Computed values

C54 titanium disilicide, (010) facet, 12.3 Å film; GGA-PBEsol; average DOS within approximately ±0.2 eV of the Fermi level: 0.503 states/eV per atom
ZrTa2C3 [Immm]; optB86b-vdW; average DOS within approximately ±0.2 eV of the Fermi level: 0.297 states/eV per atom
pseudobrookite-type trititanium pentoxide, (001) facet, 9.7 Å film; DFT-LDA; average DOS within approximately ±0.2 eV of the Fermi level: 0.464 states/eV per atom
WMo2C3 [P-6m2], (11-20) surface, 7.2 Å film; GGA-PBE (remark: doubtful); average DOS within approximately ±0.2 eV of the Fermi level: 0.384 states/eV per atom
AgAu [P4/mmm, tetragonal]; r²SCAN (remark: doubtful); average DOS within approximately ±0.2 eV of the Fermi level: 0.220 states/eV per atom
CoSiW [Pnma, orthorhombic], (100) facet, 6.0 Å film; GGA-PBEsol; average DOS within approximately ±0.2 eV of the Fermi level: 0.712 states/eV per atom
NbSTe [R3m, rhombohedral]; optB86b-vdW; average DOS within approximately ±0.2 eV of the Fermi level: 0.965 states/eV per atom; avg. Fermi velocity v_F: 2.207 10⁵ m/s
CaAu2Cd [Fm-3m]; DFT-LDA; average DOS within approximately ±0.2 eV of the Fermi level: 0.382 states/eV per atom; avg. Fermi velocity v_F: 9.209 10⁵ m/s
MnPtSb [F-43m]; BLYP; average DOS within approximately ±0.2 eV of the Fermi level: 0.283 states/eV per atom; avg. Fermi velocity v_F: 7.186 10⁵ m/s; near-E_F spin polarization: 82.34 %; largest local magnetic moment (spin contribution): 3.811 Bohr magnetons; vs expt.: ordered moment 4.02 μB (for Mn, XMCD sum rules)
Fe3Co [Pmma], (100) surface, 7.9 Å film; DFT-LDA; average DOS within approximately ±0.2 eV of the Fermi level: 0.855 states/eV per atom; near-E_F spin polarization: -33.58 %; largest local magnetic moment (spin contribution): 2.785 Bohr magnetons
ClFY₂ [R3m, rhombohedral]; GGA-PBE; average DOS within approximately ±0.2 eV of the Fermi level: 1.689 states/eV per atom; avg. Fermi velocity v_F: 1.259 10⁵ m/s
BiSn, (001) thin film, about 10 Å thick; GGA-PBE; average DOS within approximately ±0.2 eV of the Fermi level: 0.552 states/eV per atom
iron selenide [P4/nmm, tetragonal]; revPBE (remark: doubtful); average DOS within approximately ±0.2 eV of the Fermi level: 0.744 states/eV per atom; avg. Fermi velocity v_F: 2.440 10⁵ m/s
CGe₃ [R3m, rhombohedral]; GGA-PBEsol; average DOS within approximately ±0.2 eV of the Fermi level: 0.153 states/eV per atom; avg. Fermi velocity v_F: 4.446 10⁵ m/s
CoNiSi₄ [R3̄m, rhombohedral]; r²SCAN; average DOS within approximately ±0.2 eV of the Fermi level: 0.166 states/eV per atom
CoGeNiSi [P2₁, monoclinic]; r²SCAN; average DOS within approximately ±0.2 eV of the Fermi level: 0.421 states/eV per atom
CdNiSnZn [P3m1, trigonal], (112̄0) facet, 6.3 Å film; GGA-PBE (remark: doubtful); average DOS within approximately ±0.2 eV of the Fermi level: 0.569 states/eV per atom
HfZrN2 [Pmmn], (100) surface, 4.7 Å film; GGA-PBEsol; average DOS within approximately ±0.2 eV of the Fermi level: 0.614 states/eV per atom
CrNbO4 [I-4m2]; GGA-PBEsol; average DOS within approximately ±0.2 eV of the Fermi level: 0.140 states/eV per atom; near-E_F spin polarization: 70.09 %; largest local magnetic moment (spin contribution): 2.712 Bohr magnetons
AgLi₂Pb [F4̄3m, cubic], (110) facet, 7.0 Å film; GGA-PBEsol; average DOS within approximately ±0.2 eV of the Fermi level: 0.438 states/eV per atom
Au, (111) film, about 9 Å thick, with Fe for the outermost Au; GGA-PBE (remark: doubtful); average DOS within approximately ±0.2 eV of the Fermi level: 0.645 states/eV per atom
D022 Ni₃V, (100) facet, 8.7 Å film; GGA-PBEsol; average DOS within approximately ±0.2 eV of the Fermi level: 1.116 states/eV per atom
S₂Se₂SnTa [Pm, monoclinic]; r²SCAN+D3(BJ)-ATM+SOC; average DOS within approximately ±0.2 eV of the Fermi level: 0.399 states/eV per atom
AuIn₂ [P4/nmm, tetragonal], (100) facet, 7.1 Å film; GGA-PBE; average DOS within approximately ±0.2 eV of the Fermi level: 0.437 states/eV per atom
BiO₂Y₂ [I4/mmm, tetragonal], (101) facet, 11.1 Å film; GGA-PBE (remark: doubtful); average DOS within approximately ±0.2 eV of the Fermi level: 0.095 states/eV per atom
Nb₃O₈Ta [Cmmm, orthorhombic], (010) facet, 10.5 Å film; RPBE; average DOS within approximately ±0.2 eV of the Fermi level: 0.440 states/eV per atom
CaHfIrZn [F4̄3m, cubic], (110) facet, 9.4 Å film; GGA-PBEsol; average DOS within approximately ±0.2 eV of the Fermi level: 0.934 states/eV per atom
Ti2HfCN2 [Imm2]; GGA-PBEsol; average DOS within approximately ±0.2 eV of the Fermi level: 0.358 states/eV per atom
BeCaPb₂Ti [P4/nmm, tetragonal], (100) facet, 4.5 Å film; r²SCAN; average DOS within approximately ±0.2 eV of the Fermi level: 0.591 states/eV per atom; near-E_F spin polarization: 42.17 %; largest local magnetic moment (spin contribution): 1.443 Bohr magnetons
TaMo [Cmmm]; GGA-PBEsol; average DOS within approximately ±0.2 eV of the Fermi level: 0.669 states/eV per atom; avg. Fermi velocity v_F: 6.945 10⁵ m/s
Hf₂LuZr [P6̄m2, hexagonal], (112̄0) facet, 9.7 Å film; GGA-PBE; average DOS within approximately ±0.2 eV of the Fermi level: 1.089 states/eV per atom
niggliite (PtSn), (101̄0) facet, 7.1 Å film; WC; average DOS within approximately ±0.2 eV of the Fermi level: 0.499 states/eV per atom